Calculated properties

Formula	Symmetry	Functional	Incompressibility [GPa]	measured
Y2AgSi3	P-6m2	r2SCAN meta-GGA	94	-
NaAlCr4O8	F-43m	r2SCAN+U	177	-
TlGeTe2	P2_1/c	r2SCAN+rVV10	18	-
Na3SbTe3	R3c	r2SCAN+rVV10	19	-
Zn2HfTiN4	Pc	r2SCAN meta-GGA	184	-
K7BaHfNb7O24	R3m	r2SCAN meta-GGA	133	-
orthorhombic LiInSe2	-	r2SCAN+rVV10	35	-
CaIn2Se3	P-3m1	r2SCAN+rVV10	57	-
DyTaN2	P6_3/mmc	r2SCAN meta-GGA	266	-
TlCu2TaTe4	C2	r2SCAN+rVV10	24	-
K7Ba5Cu7O12	Cm	r2SCAN+U	50	-
Na2NiO2	Cmc21	r2SCAN+U	83	-
PbSn2GeTe4	Cm	r2SCAN+rVV10	35	-
Ca3ReN3	Cmcm	r2SCAN meta-GGA	93	-
K2GeH2	P-1	r2SCAN meta-GGA	7	-
KBeP3O9	P2_12_12_1	r2SCAN+rVV10	38	-
Y3CS	C2/m	DFT (PBEsol)	80	-
antifluorite Ir2P	-	DFT (PBEsol)	307	bulk modulus = 306 GPa (cubic anti-fluorite (CaF2-type), 300 K, synchrotron powder XRD in diamond anvil cell)
Ti3Se	I-4	DFT (PBEsol)	140	-
Ti2N2F	I4/mmm	DFT (PBEsol)	223	-
Ti2WB4	Imm2	r2SCAN meta-GGA	282	-
CoAuO2	R-3m	r2SCAN+U	213	-
Pd2Ga2O7	C2/m	r2SCAN meta-GGA	110	-
NbMo2Al	P4_2/mmc	r2SCAN meta-GGA	212	-